First-principles data

PBE+D3(BJ) predicts that Ga2SeS (R3m, #160) (remark: without LO-TO splitting) has a maximum zone-center phonon frequency (no LO-TO splitting) of 332 cm⁻¹. In the lab, GaSe0.5S0.5 (alloy, layered hexagonal, P63/mmc) shows a highest zone-centre phonon of 340 cm⁻¹ (Raman spectroscopy).

PET-OMAD-S (machine-learned potential) predicts that CuPb2Sn2 (Ccc2, #37) (remark: without LO-TO splitting) has a maximum zone-center phonon frequency (no LO-TO splitting) of 142 cm⁻¹.

SevenNet-0 (machine-learned potential) gives Sr2TiPbO6 (P4/mmm, #123) (remark: without LO-TO splitting) a maximum zone-center phonon frequency (no LO-TO splitting) of 723 cm⁻¹.

DFT (PBE) predicts that Cr3Ir (Pm-3n) (remark: doubtful; without LO-TO splitting) has a maximum zone-center phonon frequency (no LO-TO splitting) of 250 cm⁻¹.

DFT (PBEsol) predicts that GaAlSb2 (P2/m, #10) (remark: without LO-TO splitting) has a maximum zone-center phonon frequency (no LO-TO splitting) of 372 cm⁻¹.

SevenNet-0 (machine-learned potential) gives V2RuCoSi2 (R-3m, #166) (remark: without LO-TO splitting) a maximum zone-center phonon frequency (no LO-TO splitting) of 321 cm⁻¹.

SevenNet-l3i5 (machine-learned potential) gives Zr2TiSiO8 (Cmmm, #65) (remark: without LO-TO splitting) a maximum zone-center phonon frequency (no LO-TO splitting) of 769 cm⁻¹.

DFT (PBE) gives germanium(IV) oxide (C222_1, #20) (remark: without LO-TO splitting) a maximum zone-center phonon frequency (no LO-TO splitting) of 1000 cm⁻¹. Measurements on GeO2 (rutile, P42/mnm) find a highest zone-centre phonon of 870 cm⁻¹ (single crystal, B2g, Raman).

DFT (PBE) gives Sc3InAl2N6 (P4mm, #99) ((001)-plane biaxial strain: +0.8%) (remark: without LO-TO splitting) a maximum zone-center phonon frequency (no LO-TO splitting) of 794 cm⁻¹.

PET-MAD-S 1.6 (machine-learned potential) gives xenotime YPO4 (I41/amd) (+2.25% shear strain between [100] and [001]) (remark: without LO-TO splitting) a maximum zone-center phonon frequency (no LO-TO splitting) of 1018 cm⁻¹. As measured, unstrained YPO4 (I41/amd) has a highest zone-centre phonon of 1058 cm⁻¹ (Raman).

DFT (PBE) predicts that MgZnO2 (Pmn2_1, #31) ((001)-plane biaxial strain: +1.6%) (remark: without LO-TO splitting) has a maximum zone-center phonon frequency (no LO-TO splitting) of 518 cm⁻¹.

optB88-vdW gives rock-salt LaAs (Fm-3m) (+0.5% uniaxial strain along [110]) (remark: without LO-TO splitting) a maximum zone-center phonon frequency (no LO-TO splitting) of 131 cm⁻¹.

DFT (r2SCAN) predicts that AlB2-type zirconium boride (+2.4% uniaxial strain parallel to [11-20]) (remark: without LO-TO splitting) has a maximum zone-center phonon frequency (no LO-TO splitting) of 768 cm⁻¹.

LAK predicts that rock-salt titanium(III) nitride (Fm-3m, #225) (remark: without LO-TO splitting) has a maximum zone-center phonon frequency (no LO-TO splitting) of 531 cm⁻¹.

DFT (PBEsol) predicts that SiGe (P3m1) (+2% biaxial strain in the (10-10) plane, other dimensions held) (remark: without LO-TO splitting) has a maximum zone-center phonon frequency (no LO-TO splitting) of 460 cm⁻¹. When Si0.5Ge0.5 (diamond-type random alloy, Fd-3m) is measured, the highest zone-centre phonon is 490 cm⁻¹ (film, 300 K, Raman scattering).

EAM (force field) gives W3Ta3Co7 (R3m, #160) (remark: without LO-TO splitting) a maximum zone-center phonon frequency (no LO-TO splitting) of 381 cm⁻¹.

DFT (PBEsol) predicts that lead zirconate titanate 50/50 (I4mm, #107) (remark: without LO-TO splitting) has a maximum zone-center phonon frequency (no LO-TO splitting) of 801 cm⁻¹.

DFT (PBEsol) predicts that Al3Sn (P6_3/mmc, #194) (remark: without LO-TO splitting) has a maximum zone-center phonon frequency (no LO-TO splitting) of 240 cm⁻¹.

vdW-DF2 predicts that InC (P6_3/mmc, #194) (remark: doubtful: it relaxed to a cell whose proportions differ from the given one's by over 8%; without LO-TO splitting) has a maximum zone-center phonon frequency (no LO-TO splitting) of 434 cm⁻¹.

MACE-MPA-0 (machine-learned potential) predicts that Ir2Cu (I4/mmm, #139) (remark: without LO-TO splitting) has a maximum zone-center phonon frequency (no LO-TO splitting) of 207 cm⁻¹.

DFT (PBE) gives double perovskite strontium magnesium tungstate (I4/m, #87) ((001)-plane biaxial strain: -2%) (remark: without LO-TO splitting) a maximum zone-center phonon frequency (no LO-TO splitting) of 830 cm⁻¹. In the lab, unstrained Sr2MgWO6 (I4/m) shows a highest zone-centre phonon of 857 cm⁻¹ (powder, Raman).

EAM (force field) predicts that FePt2Pd (P4/mmm, #123) (lattice fixed to that of FePt2Ni) (remark: without LO-TO splitting) has a maximum zone-center phonon frequency (no LO-TO splitting) of 252 cm⁻¹.

DFT (PBE) predicts that InScAl2O6 (P2_1/c, #14) ((001)-plane biaxial strain: -1%) (remark: without LO-TO splitting) has a maximum zone-center phonon frequency (no LO-TO splitting) of 776 cm⁻¹.

DFT (PBEsol) predicts that In4P2AsSb (P-4m2, #115) (remark: without LO-TO splitting) has a maximum zone-center phonon frequency (no LO-TO splitting) of 302 cm⁻¹.

DFT (PBEsol) predicts that Ag3In2Sn (P4/mmm, #123) (remark: without LO-TO splitting) has a maximum zone-center phonon frequency (no LO-TO splitting) of 126 cm⁻¹.

MACE-MPA-0 (machine-learned potential) gives LiAlGe (F-43m) (remark: without LO-TO splitting) a maximum zone-center phonon frequency (no LO-TO splitting) of 310 cm⁻¹.

SevenNet-l3i5 (machine-learned potential) predicts that HgZnSe2 (P3m1, #156) (under 1 GPa) (remark: without LO-TO splitting) has a maximum zone-center phonon frequency (no LO-TO splitting) of 194 cm⁻¹.

MEAM (force field) predicts that γ-TiAl (P4/mmm) (remark: without LO-TO splitting) has a maximum zone-center phonon frequency (no LO-TO splitting) of 387 cm⁻¹.

PET-OMat-S+D3(BJ) (machine-learned potential) gives SrScGeH (P-6m2, #187) (remark: without LO-TO splitting) a maximum zone-center phonon frequency (no LO-TO splitting) of 822 cm⁻¹.

MACE-MPA-0 (machine-learned potential) gives Hf3ZrN4 (Cmmm, #65) (remark: without LO-TO splitting) a maximum zone-center phonon frequency (no LO-TO splitting) of 492 cm⁻¹.

DFT (PBEsol) gives In3AlP4 (Cm) (remark: without LO-TO splitting) a maximum zone-center phonon frequency (no LO-TO splitting) of 394 cm⁻¹.

DFT (PBEsol) gives InGa2N3 (I-4m2) (-1% uniaxial strain along [001]) (remark: without LO-TO splitting) a maximum zone-center phonon frequency (no LO-TO splitting) of 641 cm⁻¹.